Computed values

Q: What does GGA-PBE give for GaBAsSb (Pmm2)?
A: The V/N is 21.1 Å3/atom.

Task: estimate the GGA-PBE result for PdNiSi2 (palladium nickel silicide) (Pmn21).
Answer: V/N 13.8 Å3/atom

Task: estimate the mBJ result for Cd2HfTiO6 (R3).
Answer: direction-averaged hole mass mh (harmonic mean) 1.661 mₑ

Task: estimate the GGA-PBE result for a two-dimensional crystal of zinc thiogallate (ZnGa2S4).
Answer: average in-plane Young's modulus Y2D 110.4 N/m

Q: What does GGA-PBE give for Cd3ZnSe4 (P3m1) (-1.5% biaxial strain in the (0001) plane)?
A: The conduction-band effective mass is 0.08 mₑ.

Q: What does GGA-PBE give for potassium telluride (K2Te) (Fm-3m) (at 4 gigapascals)?
A: The V/N is 38.3 Å3/atom.
In experiments on K2Te (Fm-3m) at ambient pressure, the volume is 45.15 Å³/atom (diffraction).

Q: What does r²SCAN give for Sc (P6/mmm)?
A: The compression modulus is 55 GPa.
In experiments on Sc (hexagonal, P63/mmc), the bulk modulus is 56.6 GPa.

Q: What does r²SCAN+rVV10 give for Al2TaPO8 (P2)?
A: The direction-averaged hole mass mh (harmonic mean) is 1.759 mₑ.

Q: What does GGA-PBEsol give for ordered In0.6Ga0.4P0.6As0.4 (Imm2) ((001) biaxial strain, ε = -0.5%)?
A: The V/N is 24.1 Å3/atom.

Q: What does MACE-MPA-0 (machine-learned potential) give for NiAgGa2 intermetallic (Amm2) (remark: without LO-TO splitting)?
A: The top zone-centre optical mode is 269 cm-1.

Task: estimate the rigid-ion Morse (force field) result for thortveitite-type scandium disilicate ((001) biaxial strain, ε = +3%).
Answer: V/N 12.0 Å3/atom
Experimentally, unstrained Sc2Si2O7 (C2/m) has a volume of 11.47 Å³/atom (diffraction).

Q: What does HSE06@PBE give for ordered Na0.75Li0.25S (P-3m1) (ε_biax = +2.4% in the (0001) plane, all other strains zero)?
A: The computed VBM–CBM gap is 2.44 eV.

Task: estimate the PET-MAD-S 1.6+D3(BJ) (machine-learned potential) result for CuZn2GaS4 (I-42m) (+2% uniaxial strain along [001], other dimensions held).
Answer: energy difference ΔE with respect to the unstrained lattice 2.436 meV per atom and tension-positive uniaxial stress 2.054 GPa

Task: estimate the LDA result for Ta2NbPO10 (Amm2).
Answer: computed VBM–CBM gap 3.09 eV

Q: What does vdW-DF-cx give for hexagonal boron nitride ((0001) biaxial strain, ε = +1.2%)?
A: The conduction-band effective mass is 0.44 mₑ.

Task: estimate the GGA-PBEsol result for WTi3Si4 (Pm) (+0.5% uniaxial strain along [100]).
Answer: distance from Si to its farthest first-shell neighbor 2.726 angstrom and average transverse strain -0.132 %

Q: What does LAK give for c-hafnia?
A: The V/N is 10.9 Å3/atom.
As measured, it has a volume of 11.15 Å³/atom (diffraction).

Task: estimate the vdW-DF-cx result for FePdNiPt intermetallic (P4/mmm).
Answer: magnetic moment 1.13 Bohr magnetons per atom

Q: What does SevenNet-l3i5 (machine-learned potential) give for NaLaRu2O6 (P4/mmm)?
A: The compression modulus is 169 GPa.

Q: What does rSCAN give for IrPdGe2 (Pmc21)?
A: The formation enthalpy is -0.42 eV atom⁻¹.

Task: estimate the rev-vdW-DF2 result for GeGa2Te4 (R-3m) (ε_biax = +2.4% in the (0001) plane, all other strains zero).
Answer: computed VBM–CBM gap 0.00 eV

Task: estimate the GGA-PBE result for zirconium dioxide (ZrO2) (P42/nmc) ((001) biaxial strain, ε = -1.5%).
Answer: energy difference ΔE with respect to the unstrained lattice 9.154 meV per atom and mean in-plane stress σ∥ (positive = tensile) -8.249 GPa

Task: estimate the GGA-PBE result for ZrPdSi2 (zirconium palladium silicide) (Pmc21).
Answer: density of states within about 0.2 eV of the Fermi energy 0.523 states/eV per atom

Q: What does GW (G₀W₀@PBE) give for ordered W0.5Mo0.5O3 (Amm2) (+2.4% shear deformation between [100] and [010])?
A: The computed VBM–CBM gap is 2.33 eV.